compound & space group & case & observed & functional & remark & result \\
\hline
GeSi$_{2}$O$_{6}$ & C2 & (001) biaxial strain, ε = -2% & - & PBE & - & electron effective mass m* 0.54 m₀ \\
Si$_{3}$P$_{4}$ & P6$_{3}$ & - & Si3P4 (P-43m): highest zone-centre phonon = 494 cm⁻¹ (nanostructure, infrared absorption) & PET-OMat-S (machine-learned potential) & without LO-TO splitting & highest phonon wavenumber at q = 0 (without LO–TO splitting) 526 cm^-1 \\
La2Sn & P63/mmc & - & - & PBE & - & density of states within about 0.2 eV of the Fermi energy 1.753 states/eV per atom; G$_{VRH}$ 17.32 GPa; Young's modulus E in the Hill approximation 46.22 GPa; single-crystal elastic constant C11 67.23 GPa; single-crystal elastic constant C12 45.46 GPa; single-crystal elastic constant C13 27.90 GPa \\
Ba$_{3}$BPO$_{7}$ & P6$_{3}$mc & [0001] axis strained by +1.5%, remaining dimensions unchanged & - & r2SCAN & - & calculated energy band gap 3.84 eV \\
K$_{4}$P$_{3}$Br$_{3}$ & Cm & - & - & PBE+D4 & - & V/N 38.7 Å^3/atom \\
c-sodium tetraselenophosphate & - & - & - & PET-OMAD-S (machine-learned potential) & without LO-TO splitting & highest phonon wavenumber at q = 0 (without LO–TO splitting) 396 cm^-1 \\
BaPbSn$_{2}$O$_{6}$ & Amm2 & - & - & MACE-MPA-0 (machine-learned potential) & - & lowest zone-centre optic mode frequency (negative when imaginary) -41.49 cm^-1 \\
Ta4MoC5 & R-3m & - & - & PET-OMat-S (machine-learned potential) & - & V/N 11.1 Å^3/atom \\
cubic zinc telluride & - & (001) biaxial strain, ε = +1.5% & unstrained ZnTe (F-43m): volume = 28.22 Å³/atom (diffraction) & PBEsol & - & V/N 28.3 Å^3/atom \\
tetragonal moly disilicide & - & - & a = 3.202 Å, density = 6310 kg/m³ (294 K) & PBE & - & lattice constant a 3.217 angstrom; c 7.874 angstrom; ρ 6.198 g cm⁻³; mean distance to the closest neighbouring atom 2.605 angstrom \\
Co4FePt3 & I4/mmm & +1% biaxial strain in the (001) plane & - & PBEsol & doubtful & near-E$_{F}$ spin polarization -70.31 %; strain energy per atom 2.366 meV atom⁻¹ \\
HfSnSeS$_{3}$ & - & freestanding sheet & - & PBE & - & E$_{vac}$ − E$_{F}$ 6.39 eV \\
Mg3Zn3STe5 & P3m1 & - & - & PBEsol & - & calculated energy band gap 1.26 eV \\
Re$_{3}$Ru$_{5}$ & Pmm2 & - & - & PBEsol & - & density of states within about 0.2 eV of the Fermi energy 0.747 states/eV per atom \\
Bi3SbPO4Cl & Cm & -1.2% biaxial strain in the (001) plane & - & CHGNet 0.3.0 (machine-learned potential) & - & strain energy per atom 1.167 meV atom⁻¹; avg. in-plane stress (+ = tension) -0.749 GPa \\
cubic perovskite BaMoO$_{3}$ & Pm$\bar{3}$m & +3% biaxial strain in (110), no Poisson relaxation & - & r2SCAN & - & density of states within about 0.2 eV of the Fermi energy 0.421 states/eV per atom; strain energy per atom 29.03 meV atom⁻¹; avg. in-plane stress (+ = tension) 11.38 GPa \\